Calculated properties

Calculations on Sc6Pd4AlIn (I4/mmm) with GGA-PBEsol (remark: without LO-TO splitting) yield a highest Γ-point phonon frequency of 273 cm-1.

With PET-OMat-S (machine-learned potential), we obtain for YCuBC (P4/nmm) (remark: without LO-TO splitting) a highest Γ-point phonon frequency of 1251 cm-1.

Calculations on MgCd2HgS4 (Pm) ([001] axis strained uniaxially by +2.4%) with GGA-PBEsol (remark: without LO-TO splitting) yield a highest Γ-point phonon frequency of 328 cm-1.

With r²SCAN, we obtain for Ba2Y2O5 (C2/m) ([100] axis strained uniaxially by -4.5%) (remark: without LO-TO splitting) a highest Γ-point phonon frequency of 526 cm-1.

Calculations on delafossite PtCoO2 ((10-10)-plane biaxial strain: +3%, cell clamped out of plane) with PET-OMat-S (machine-learned potential) (remark: without LO-TO splitting) yield a highest Γ-point phonon frequency of 624 cm-1. Experiment gives unstrained PtCoO2 (delafossite, R-3m) a highest zone-centre phonon of 728 cm⁻¹ (A1g, highest of Raman-active modes only, Raman scattering).

With PET-OMat-S (machine-learned potential), we obtain for Pb2Fe2OS2F2 (I4/mmm) (remark: without LO-TO splitting) a highest Γ-point phonon frequency of 519 cm-1.

Calculations on CdPtH6 (R-3) with HSE06 (remark: without LO-TO splitting) yield a highest Γ-point phonon frequency of 2205 cm-1.

With r²SCAN, we obtain for SrCoF6 (R-3m) ([1-100] axis strained uniaxially by +1.5%) (remark: without LO-TO splitting) a highest Γ-point phonon frequency of 583 cm-1.

Calculations on PbFCl-type LaSeF (P4/nmm) with LDA (remark: without LO-TO splitting) yield a highest Γ-point phonon frequency of 304 cm-1.

With GGA-PBEsol, we obtain for Ga2AlPAs2 (I-4m2) (remark: without LO-TO splitting) a highest Γ-point phonon frequency of 384 cm-1.

With r²SCAN, we obtain for Ga3NP2 (P63mc) (remark: without LO-TO splitting) a highest Γ-point phonon frequency of 609 cm-1.

With r²SCAN, we obtain for α-V2O5 (Pmmn) (biaxially strained by -0.5% in the (001) plane) (remark: without LO-TO splitting) a highest Γ-point phonon frequency of 1060 cm-1. In the lab, unstrained V2O5 (Pmmn) shows a highest zone-centre phonon of 992 cm⁻¹ (Raman spectroscopy).

Calculations on HgP2 (Pna21) with GGA-PBEsol (remark: without LO-TO splitting) yield a highest Γ-point phonon frequency of 457 cm-1.

With LDA, we obtain for S (P3221) (+0.75% uniaxial strain along [0001]) (remark: doubtful: it relaxed to a cell whose proportions differ from the given one's by over 8%; without LO-TO splitting) a highest Γ-point phonon frequency of 491 cm-1. Measurements on unstrained S (Fddd) find a highest zone-centre phonon of 477 cm⁻¹ (the highest of the modes with A_g symmetry, below 20 K, by vibrational spectroscopy).

Calculations on CdZn4Se5 (R3m) (biaxially strained by -2.25% in the (0001) plane) with HSE06 (remark: without LO-TO splitting) yield a highest Γ-point phonon frequency of 247 cm-1.

Calculations on Na2InYIBr5 (P1) with r²SCAN (remark: without LO-TO splitting) yield a highest Γ-point phonon frequency of 185 cm-1.

Calculations on TlSe-type TlInTe2 with GGA-PBEsol (remark: without LO-TO splitting) yield a highest Γ-point phonon frequency of 182 cm-1.

With r²SCAN, we obtain for HgRh2O4 (Fd-3m) (remark: without LO-TO splitting) a highest Γ-point phonon frequency of 603 cm-1.

Calculations on CdZn4S4Te (R3m) (constrained to the MgZn4S4Te lattice) with MACE-MPA-0 (machine-learned potential) (remark: without LO-TO splitting) yield a highest Γ-point phonon frequency of 321 cm-1.

Calculations on InAlPSb (Pmm2) (on the lattice of InGaPSb) with GGA-PBEsol (remark: without LO-TO splitting) yield a highest Γ-point phonon frequency of 379 cm-1.

Calculations on Pd4AuCu (P4/mmm) with EAM (force field) (remark: without LO-TO splitting) yield a highest Γ-point phonon frequency of 219 cm-1.

With PET-MAD-S 1.6 (machine-learned potential), we obtain for Nb4Mn (I4/m) ((001)-plane biaxial strain: +3%, cell clamped out of plane) (remark: without LO-TO splitting) a highest Γ-point phonon frequency of 224 cm-1.

Calculations on SrCaAuZn (Amm2) with GGA-PBEsol (remark: without LO-TO splitting) yield a highest Γ-point phonon frequency of 167 cm-1.

With r²SCAN, we obtain for SrLaAu2P2 (P-3m1) (constrained to the SrLaPt2P2 lattice) (remark: without LO-TO splitting) a highest Γ-point phonon frequency of 297 cm-1.